Computed values

crystal, symmetry, system, lab value, theory, calculated bandgap energy [eV]
O5Sc2Ti, No. 14, -, -, DFT-r2SCAN, 3.94
La2OSn, No. 14, -, -, DFT-HSE06, 0.00
HfI14Mg2Sn3, No. 1, -, -, DFT-HSE06, 2.33
CaGeSi, No. 166, -, -, DFT-HSE06, 0.00
Mg4NiO6, C2/m, no spin, -, DFT-HSE06, 2.82
zirconium tungstate (ZrW2O8), No. 11, -, ZrW2O8 (P213): band gap = 4.0 eV, DFT-HSE06, 0.00
Ag3TaO4, C2/c, -, -, DFT-HSE06, 2.14
AgNaS3Si, No. 20, -, -, DFT-HSE06, 3.17
lutetia (Lu2O3), No. 167, -, Lu2O3 (Ia-3): band gap = 5.5 eV, DFT-HSE06, 5.86
zircon-type yttrium orthovanadate, -, -, "band gap = 3.8 eV (zircon, single crystal, optical absorption and reflectance)", DD-RSH-CAM with spin-orbit coupling, 6.11
Zn23SnMo8N32, Cm, -, -, r²SCANh, 1.55
Ba2Cl2KP, No. 194, -, -, DFT-HSE06, 2.07